Ga$_3$Co$_4$Ge [R3] | r2SCAN meta-GGA | highest magnetic moment on any atom 0.98 μ_B | saturation magnetisation μ_0M_s 0.38 T | unsigned degree of spin polarisation at E$_F$ 72 % | energy advantage of parallel spin alignment over the best alternative arrangement 14 meV per magnetic atom
Ga$_5$Rh$_2$Sr [Immm] | phonons alone in r²SCAN, at 300 K | electron MFP at 300 K (r²SCAN, incl. SOC correction if any) 3.3 nm | r2SCAN electron-phonon resistivity at 300 K, SOC-corrected where applicable 43.31 uOhm cm
AlMoSi [P3$_2$12] | linear response in r²SCAN | electron-phonon coupling strength 0.40
Sb2S3 [Fd-3m] | HSE06+D3 | V/N 29.8 Å³/atom; vs experiment: Sb2S3 (Pnma): volume = 24.41 Å³/atom (diffraction)
ScBiS$_3$ [R3c] | HSE06 with spin-orbit coupling | HSE06 spin splitting at the conduction band minimum 426 meV | HSE06 band-gap energy (SOC included) 1.61 eV | HSE06 spin splitting at the valence band maximum 41 meV | HSE06 k-linear spin-splitting coefficient at the CBM 1.46 eV Å | difference between the minimum direct gap and the fundamental gap (HSE06+SOC) 0.02 eV | valence-band-edge valley splitting calculated with HSE06 41 meV
Hg$_2$TlCsSe$_4$ [I222] | HSE06 hybrid DFT | heat of formation -0.55 eV per atom
In$_2$Pd$_5$ [Ibam] | r2SCAN meta-GGA | middle principal plasma frequency normalised by the highest 0.98 | solar absorptance of a flat surface 35 % | visible light transmittance of a film 10 nm thick 28 % | −ε$_1$/ε$_2$ at 633 nm 0.49 | reflectance (633 nm) 62 % | reflectance difference between polarizations at 633 nm 6 points
RbNa2TaO4 [I-42m] | r2SCAN meta-GGA | computed electronic band gap 4.60 eV